First-principles data

compound  space group  case  theory  remark  result  experiment
Ca3Ni2Cu2As4 (calcium nickel copper arsenide)  P-3m1, #164  -  r2SCAN meta-GGA  -  unscreened plasma energy of free electrons 3.19 eV; least unscreened plasma energy over polarisations 0.46 eV; lowest plasmon 15.06 eV; sunlight absorbed by an opaque piece 57 %; daylight through a 10 nm film 48 %; width of hyperbolic range 0.47 eV  -
BiRuO5 (bismuth ruthenium oxide)  P1, #1  -  r2SCAN+rVV10  -  elastic constant (C24) -0.9 GPa; elastic constant (C25) -0.1 GPa; elastic constant (C26) 15.8 GPa; elastic constant (C34) 1.0 GPa; elastic constant (C35) 1.7 GPa; elastic constant (C36) 3.8 GPa  -
Bi2MnSe4 (bismuth manganese selenide)  C2/m, #12  -  HSE06 hybrid DFT  -  theoretical least direct gap 1.52 eV  -
BaBiPuO6 (barium bismuth plutonium oxide)  P-31c, #163  -  r2SCAN meta-GGA  -  magnetic moment 0.00 μB/atom  -
MnNi5As (manganese nickel arsenide)  P4/mmm, #123  -  r2SCAN meta-GGA  -  bulk modulus 172 GPa  -
AlTi2C MAX phase  P63/mmc, #194  -  r2SCAN meta-GGA  -  states at the Fermi level per eV per atom of its element (Ti 3d) 0.51; states at the Fermi level per eV per atom of its element (Al 3p) 0.12; states at the Fermi level per eV per atom of its element (C 2p) 0.024  -
SrYS2  R-3m  -  r2SCAN meta-GGA  -  interband ε2 (3 eV) 0.52; interband ε2 (5 eV) 3.4  -
RaBe2P2 (radium beryllium phosphide)  I4/mmm, #139  -  r2SCAN meta-GGA  -  field gradient Vzz (Ra) -20.5 ×10²¹ V/m²; field gradient's asymmetry (Ra) 0.00; field gradient Vzz (Be) 0.018 ×10²¹ V/m²; field gradient's asymmetry (Be) 0.00; quadrupole coupling size (Be) 0.023 MHz; highest NQR line (Be) 0.011 MHz  -
YMnNi4  Cmmm  -  r2SCAN meta-GGA  -  states at the Fermi level 0.58 per eV per atom  -
LaYZn2In2 intermetallic  P-3m1, #164  -  r2SCAN meta-GGA  -  electrons per atom (filled shells, Zn 3d) 9.9; band centre from the Fermi level (filled shells, Zn 3d) -7.39 eV; electrons per atom (filled shells, In 5s) 1.3; band centre from the Fermi level (filled shells, In 5s) -5.82 eV; electrons per atom (filled shells, In 5p) 2.8; band centre from the Fermi level (filled shells, In 5p) -1.92 eV  -
Ga2Ba3GeSi  Imm2, #44  -  r2SCAN meta-GGA  -  mean Bader charge (Ba) 1.17 e; mean Bader charge (Ga) -0.45 e; mean Bader charge (Ge) -1.32 e; mean Bader charge (Si) -1.29 e  -
BaAu2GaSi (barium gold gallium silicide)  P4/nmm, #129  -  r2SCAN meta-GGA  -  states at Fermi level with spin-orbit coupling 0.46 per eV per atom  -
LaMgZnGa2  I-4m2  -  r2SCAN meta-GGA  -  field gradient Vzz (Ga) -2.67 ×10²¹ V/m²; field gradient's asymmetry (Ga) 0.15; quadrupole coupling size (Ga) 11.0 MHz; highest NQR line (Ga) 5.54 MHz  -
Hf3Co2NiGa3 intermetallic  P-62m, #189  -  r2SCAN meta-GGA  -  states at the Fermi level 0.52 per eV per atom  -
CsK4Pu3O12  C2/m  -  r2SCAN+U  -  electrons per atom (filled shells, Cs 5p) 5.9; band centre from the valence band top (filled shells, Cs 5p) -6.87 eV; electrons per atom (filled shells, K 3p) 6.0; band centre from the valence band top (filled shells, K 3p) -12.55 eV; electrons per atom (filled shells, Pu 6d) 1.6; band centre from the valence band top (filled shells, Pu 6d) -3.66 eV  -
LaCo2Ga9 intermetallic  P6/mmm, #191  -  r2SCAN meta-GGA  -  quadrupole coupling size (Co) 19.6 MHz; highest NQR line (Co) 4.20 MHz  -
MgRu2Ga2 intermetallic  P4/mbm, #127  -  r2SCAN meta-GGA  -  interband ε2 (3 eV) 7.4; interband ε2 (5 eV) 6.6  -
Ti12PtIn3  P4/mmm  -  r2SCAN meta-GGA  -  states at the Fermi level 0.50 per eV per atom  -
HfTiZn2  Fm-3m  -  r2SCAN meta-GGA  -  states at the Fermi level per eV per atom of its element (Hf 5d) 0.30; states at the Fermi level per eV per atom of its element (Ti 3d) 0.47; states at the Fermi level per eV per atom of its element (Zn 3d) 0.006  -
Ti4CBi2  I4/mmm, #139  -  r2SCAN meta-GGA  -  magnetic moment 0.00 μB/atom  -
Rh2LaGeSi  I4mm, #107  -  r2SCAN meta-GGA  -  interband ε2 (0.5 eV) 39; interband ε2 (0.75 eV) 31; interband ε2 (1 eV) 27; interband ε2 (1.25 eV) 21; interband ε2 (1.5 eV) 17; interband ε2 (2 eV) 16  -
SrRh2Al10 intermetallic  Cmcm, #63  -  r2SCAN meta-GGA  -  elastic constant (C11) 216 GPa; elastic constant (C12) 59.5 GPa; elastic constant (C13) 57.7 GPa; elastic constant (C22) 226 GPa; elastic constant (C23) 53.6 GPa; elastic constant (C33) 207 GPa  -
BiLiP2Se6  R-3, #148  -  r2SCAN+rVV10  -  volume 25.3 Å³/atom  -
Na5AgAs2  P63/mmc  -  r2SCAN+rVV10  elastically unstable  density 3.13 g/cm³  -
C3H12Ga2N2Se7  P21, #4  -  r2SCAN+rVV10  -  volume 14.4 Å³/atom  volume 14.55 Å³/atom (293 K, diffraction)
BaScPt2Al intermetallic  I-4m2, #119  -  r2SCAN meta-GGA  -  mean Bader basin volume (Ba) 25.0 Å³; mean Bader basin volume (Sc) 11.4 Å³; mean Bader basin volume (Pt) 33.0 Å³; mean Bader basin volume (Al) 10.2 Å³  -
Pd2Se (palladium selenide)  C2/c, #15  -  r2SCAN meta-GGA  -  mean Bader basin volume (Pd) 15.9 Å³; mean Bader basin volume (Se) 17.7 Å³  -
KPH2Cl8  P-1, #2  -  r2SCAN+rVV10 shifted to the HSE06 gap  -  refractive index at 589 nm (at 23° from a) 1.77; refractive index at 589 nm (at 10° from b) 1.77; refractive index at 589 nm (at 40° from c) 1.84  -
Li4Gd3Pb4 intermetallic  Immm, #71  recoil-free γ-ray resonance absorption by gadolinium-155  r2SCAN meta-GGA  -  mean isomer shift against a source in SmPd3 0.54 mm/s  -
Pd5SiSb  P4/mmm, #123  recoil-free γ-ray resonance absorption by antimony-121  r2SCAN meta-GGA  -  isomer shift against InSb (Sb) 0.86 mm/s; quadrupole coupling (Sb) -2.20 mm/s; field gradient Vzz (Sb) 5.01 ×10²¹ V/m²; field gradient's asymmetry (Sb) 0.00  -
CsHgCl3  P32  -  r2SCAN with spin–orbit coupling  -  r2SCAN gap with the coupling 1.48 eV  -
MgAuO2  P-1  -  r2SCAN shifted to the HSE06 gap  -  theoretical onset above band gap 0.35 eV; onset of direct absorption at 10 per μm 3.58 eV; direct absorption at 589 nm 0.00 per μm; efficiency of an ideal solar cell 0.5 μm thick by direct absorption 12.3 %  -